DFT results

crystal; space group; system; method; remark; highest Γ-point phonon frequency [cm^-1]; experimental value
HInO2; Pmn2_1, No. 31; -; DFT (PBEsol); "doubtful; without LO-TO splitting"; 1857; -
layered α-AlLiO2; -; -; DFT (PBEsol); without LO-TO splitting; 714; -
ZnCdO2; P-4m2, No. 115; -; DFT (PBEsol); without LO-TO splitting; 495; -
B2 RuZr; Pm-3m, No. 221; -; PET-OMAD-S (machine-learned potential); without LO-TO splitting; 181; -
delafossite InCuO2; R-3m, No. 166; 1.5 GPa; DFT (PBE); without LO-TO splitting; 636; InCuO2 (3-layer polytype, R-3m) at ambient pressure: highest zone-centre phonon 678 cm⁻¹ (powder, Raman)
MoTiN; P3m1, No. 156; -; DFT (r2SCAN); without LO-TO splitting; 584; -
In4P3As; P-43m, No. 215; -; PET-OMAD-S (machine-learned potential); without LO-TO splitting; 314; -
2H-CuGaO2; P63/mmc; -; DFT (PBEsol); without LO-TO splitting; 749; CuGaO2 (rhombohedral delafossite, R-3m): highest zone-centre phonon 729 cm⁻¹ (Raman spectroscopy)
L12 Pd3La; Pm-3m, No. 221; -; DFT (r2SCAN); without LO-TO splitting; 150; -
B4 MgSe; -; 1.5 GPa; DFT (PBEsol); without LO-TO splitting; 300; -
B1 AgCl; -; 6 GPa; PET-OMAD-S (machine-learned potential); without LO-TO splitting; 156; AgCl (Fm-3m) at ambient pressure: highest zone-centre phonon 119 cm⁻¹ (25 K, far-infrared reflection)
Nb2MoRu; P4/mmm; -; DFT (r2SCAN); without LO-TO splitting; 266; -